First-principles data

Formula; Symmetry; Case; Functional; Remark; Average volume per atom [Å3/atom]; expt.
Mg₂PCl; P6̄m2, no. 187; -; r2SCAN; -; 22.5; -
intermetallic MnNi; R3̄m, no. 166; -; PBEsol; doubtful; 10.4; MnNi (P4/mmm): volume = 11.89 Å³/atom (diffraction)
Sn2Ge3Si3; R3m; -; PBE; -; 25.4; -
NaCrN₂ (sodium chromium nitride); I4̄2d, no. 122; -0.8% biaxial strain in the (001) plane; SevenNet-l3i5 (machine-learned potential); -; 13.4; -
ZrSiC₂; P6₃mc, no. 186; -; PET-OMat-S (machine-learned potential); -; 13.6; -
rock-salt InN; Fm-3m; -; GFN1-xTB (tight binding); -; 14.4; InN (P63mc): volume = 15.39 Å³/atom (diffraction)
2H delafossite CuGaO₂; -; -; PBE+U; -; 11.6; CuGaO2 (R-3m): volume = 11.32 Å³/atom (diffraction)
intermetallic In₅Sn; C2/m, no. 12; -1.5% biaxial strain in the (010) plane; PBEsol; -; 25.6; -